Computed values

When CsGeI₃ [P4/mbm, #127] is calculated with PBEsol, the harmonic average of the effective mass of holes over crystal directions is 0.071 mₑ. When CNTi₂ [P4/mmm, #123] (at 8 GPa) is calculated with GFN1-xTB (tight binding), the average volume per atom is 9.2 Å³ per atom. When HgS₂Sn [P6̄m2, #187] is calculated with rev-vdW-DF2, the average volume per atom is 30.5 Å³ per atom. We ran rev-vdW-DF2 on ordered TiMoSe₀.₅Te₃.₅ [P3m1, #156] and found that its calculated band gap is 0.00 eV. We ran SCAN on AgMg [Pm3̄m, #221] (cell parameters taken from YAg) and found that its N(E) within ~0.2 eV of E_F is 0.314 states/eV per atom and its average Fermi velocity is 13.32 10⁵ m/s. We ran PBE on LaS₈ScTa₂ [Cm, #8] and found that its calculated density is 4.515 g/cm^3, its average distance from each atom to its closest neighbor is 2.416 Å, its lattice parameter a is 18.16 Å, its lattice constant b is 4.835 Å, its cell parameter along the c axis is 6.751 Å and its lattice parameter β (conventional cell) is 95.42 degrees. Experiment gives AlAu2Mn (Fm-3m) a saturation moment per atom of 1.05 μB (L21, spontaneous magnetisation at 4.2 or 5 K). When AlAu₂Mn [Fm3̄m, #225] is calculated with revPBE, the magnetic moment is 0.98 μ_B/atom. We ran SevenNet-0 (machine-learned potential) on AlO₆RuSc₂ [R3, #146] (remark: without LO-TO splitting) and found that its top zone-centre optical mode is 612 cm⁻¹. When HgMnSSe [R3m, #160] is calculated with HSEsol, the magnetic moment is 0.00 μ_B/atom. In the lab, Fe2Zr (Fd-3m) at ambient pressure shows a volume of 14.83 Å³/atom (diffraction). When C14 Fe₂Zr (at 4.5 GPa) is calculated with SevenNet-l3i5 (machine-learned potential), the average volume per atom is 14.1 Å³ per atom. We ran PBEsol+D3(BJ) on CdPbSSe [P6̄m2, #187] (at 6 GPa) and found that its average volume per atom is 26.8 Å³ per atom. We ran r²SCAN on O₆PbSrTi₂ [Amm2, #38] (remark: without LO-TO splitting) and found that its top zone-centre optical mode is 725 cm⁻¹. We ran PBEsol on Ag₂GeMgS₄ [I4̄, #82] and found that its average volume per atom is 21.8 Å³ per atom. We ran MACE-MPA-0+D3(BJ) (machine-learned potential) on ordered In₀.₇₅Ga₀.₂₅P [P4̄m2, #115] and found that its wavenumber of the lowest-lying optical phonon at the Brillouin zone centre (negative if imaginary) is 61.91 cm⁻¹. We ran PBEsol on Ge₂Pd [I4/mcm, #140] and found that its average volume per atom is 16.5 Å³ per atom. We ran PET-OMAD-S (machine-learned potential) on ordered Mg₀.₅Zn₀.₅Se₀.₂₅Te₀.₇₅ [Fmm2, #42] and found that its wavenumber of the lowest-lying optical phonon at the Brillouin zone centre (negative if imaginary) is 52.07 cm⁻¹.